TlAlSe2 (I4/mcm), (110) surface | HSE06, with the vacuum from r2SCAN+rVV10 | ionisation energy by HSE06: 4.56 eV | electron affinity by HSE06 at the most stable face: 3.70 eV
2H-AgCoO2(10-10) | HSE06, with the vacuum from r2SCAN+rVV10 | ionisation energy by HSE06: 6.45 eV | electron affinity by HSE06: 3.69 eV
zircon-type NbBO4(101) | HSE06, with the vacuum from r2SCAN+rVV10 | ionisation energy by HSE06: 8.12 eV | electron affinity by HSE06 at the most stable face: 3.85 eV
Na2TeBr6(0001) (#148), against: CdTe | HSE06, with the vacuum from r2SCAN+rVV10 | ionisation energy by HSE06: 7.45 eV | electron affinity by HSE06: 4.29 eV
gamma-GaSe(0001) (#160) | HSE06, with the vacuum from r2SCAN+rVV10 | ionisation energy by HSE06: 5.33 eV | electron affinity by HSE06 at the most stable face: 3.60 eV; vs expt.: GaSe (P-6m2): ionisation energy 5.4 eV (ultraviolet photoemission in ultrahigh vacuum); GaSe (phase not stated): electron affinity 3.35 eV
GaTi4VO12(110) (#35) | HSE06, with the vacuum from r2SCAN+rVV10 | ionisation energy by HSE06: 8.57 eV | electron affinity by HSE06: 6.01 eV
LiBiO3(001) (#12) | HSE06, with the vacuum from r2SCAN+rVV10 | ionisation energy by HSE06: 8.04 eV | electron affinity by HSE06 at the most stable face: 5.52 eV